[PBEsol] CaF2 in Fm-3m, +2% biaxial strain in the (111) plane: hole mass (harmonic mean over directions) = 1.947 m_e, energy relative to the unstrained cell = 3.585 meV/atom, mean in-plane stress, positive in tension = 2.496 GPa
[PBEsol] chernovite (YAsO4): hole mass (harmonic mean over directions) = 2.796 m_e
[PBEsol] ilmenite-type MgGeO3 in R-3, at 8 GPa: hole mass (harmonic mean over directions) = 1.959 m_e, shear modulus (Hill average) = 110.4 GPa, Young's modulus (Hill average) = 282.6 GPa, elastic constant C11 = 402.8 GPa, elastic constant C12 = 168.2 GPa
[revTPSS] Cd2SSe in P-4m2: hole mass (harmonic mean over directions) = 0.241 m_e
[PBEsol] cubic LiI, +1.5% biaxial strain in the (001) plane (remark: doubtful): hole mass (harmonic mean over directions) = 0.654 m_e
[PBEsol] Ca2MgC3N6 in C2/m: hole mass (harmonic mean over directions) = 0.958 m_e, shear modulus (Hill average) = 22.77 GPa, Young's modulus (Hill average) = 62.57 GPa, highest zone-centre vibration of the computed cell = 2097 cm⁻¹, energy of mixing from CaCN2 and MgCN2 in the R-3m structure = 11.76 meV/atom, Poisson's ratio (Hill average) = 0.374
[mBJ] wurtzite ZnS in P63mc: hole mass (harmonic mean over directions) = 0.670 m_e [measured: hole mass 0.49 m_e (in the basal plane, top)]
[PBEsol] Cs2AgSbCl6 double perovskite in Fm-3m, +2.4% biaxial strain in the (111) plane: hole mass (harmonic mean over directions) = 0.382 m_e, energy relative to the unstrained cell = 3.680 meV/atom, mean in-plane stress, positive in tension = 0.866 GPa
[PBE+D3(BJ)] tetragonal BaO2 in I4/mmm: hole mass (harmonic mean over directions) = 2.893 m_e
[GLLB-SC] vacancy-ordered double perovskite Cs2SnCl6 in Fm-3m, at 4.5 GPa (remark: doubtful): hole mass (harmonic mean over directions) = 1.262 m_e
[r2SCAN] MgHgS2 in P-4m2: hole mass (harmonic mean over directions) = 0.421 m_e, shear modulus (Hill average) = 17.48 GPa, Young's modulus (Hill average) = 47.74 GPa, elastic constant C11 = 91.31 GPa, elastic constant C12 = 37.73 GPa
[TASK] 3R-ScCuO2 (remark: doubtful): hole mass (harmonic mean over directions) = 1.002 m_e
[TASK] Ca6AsP2I3 in C2/m: hole mass (harmonic mean over directions) = 0.839 m_e
[PBEsol] Ga3AlP4 in P-43m: hole mass (harmonic mean over directions) = 0.244 m_e
[revPBE+D3(BJ)] wurtzite BP in P63mc: hole mass (harmonic mean over directions) = 0.358 m_e
[LDA] beta-cristobalite SiO2 in I-42d, +2% biaxial strain in the (001) plane, other dimensions held: hole mass (harmonic mean over directions) = 2.523 m_e, energy relative to the unstrained cell = 1.535 meV/atom, mean in-plane stress, positive in tension = 0.906 GPa
[PBEsol] YScN2 in P3m1: hole mass (harmonic mean over directions) = 0.445 m_e, shear modulus (Hill average) = 50.80 GPa, Young's modulus (Hill average) = 136.1 GPa, elastic constant C11 = 193.8 GPa, elastic constant C12 = 149.9 GPa
[PBEsol] zinc-blende GaP in F-43m: hole mass (harmonic mean over directions) = 0.206 m_e, shear modulus (Hill average) = 52.70 GPa, Young's modulus (Hill average) = 130.9 GPa, elastic constant C11 = 134.1 GPa, elastic constant C12 = 59.89 GPa [measured: hole mass 0.6 m_e (weighted average), shear modulus 58 GPa (zincblende, isotropic polycrystal average), Young's modulus 140 GPa, C11 140.5 GPa (298 K), C12 63 GPa (cubic, single crystal, 298 K)]
[PBE+D3(BJ)] MgCd2Se3 in I-4m2: hole mass (harmonic mean over directions) = 0.287 m_e
[LDA (VWN)] GaBP2 in P-4m2 (remark: doubtful: the gap is so narrow that the bands may be inverted): hole mass (harmonic mean over directions) = 0.238 m_e
[PBE] frankdicksonite (BaF2), +1.5% uniaxial strain along [110] (remark: doubtful): hole mass (harmonic mean over directions) = 4.211 m_e
[r²SCAN+D3(BJ)] SnO2 in P-3m1 (remark: doubtful): hole mass (harmonic mean over directions) = 3.160 m_e
[PBEsol] Li3Sb in Fm-3m, +3.6% shear strain between [001] and [110]: hole mass (harmonic mean over directions) = 0.280 m_e, energy relative to the unstrained cell = 3.507 meV/atom, shear stress = 1.816 GPa
[LAK] MgAl2O4 spinel in Fd-3m, -1% uniaxial strain along [001] (remark: doubtful): hole mass (harmonic mean over directions) = 3.342 m_e
[PBE] wurtzite ZnSe, at 0.5 GPa: hole mass (harmonic mean over directions) = 0.263 m_e [measured: ZnSe (zincblende, F-43m) at ambient pressure: hole mass 0.6 m_e]
[LDA] orthorhombic BaBr2 in Pnma (remark: doubtful): hole mass (harmonic mean over directions) = 0.947 m_e
[PBE] cubic CdTe, at 1.5 GPa: hole mass (harmonic mean over directions) = 0.149 m_e [measured: CdTe (F-43m) at ambient pressure: hole mass 0.63 m_e]
[LDA] macedonite (PbTiO3), at 10 GPa (remark: doubtful): hole mass (harmonic mean over directions) = 0.391 m_e
[BLYP] La2O2Se in P-3m1: hole mass (harmonic mean over directions) = 1.069 m_e
[PBE+D3] InGa2AlAs4 in P-4m2 (remark: doubtful: the gap is so narrow that the bands may be inverted): hole mass (harmonic mean over directions) = 0.056 m_e
[r2SCAN] CaZn2As2 in P-3m1, at 2 GPa: hole mass (harmonic mean over directions) = 0.184 m_e
[LDA+SOC] MgCdSe2 in P3m1, on the lattice of MgZnSe2: hole mass (harmonic mean over directions) = 0.322 m_e